When rock-salt PbTe (Fm-3m) is calculated with vdW-DF-cx, the volume is 34 Å³/atom. When PbTe (Fm-3m) is measured, the volume is 33.60 Å³/atom (diffraction).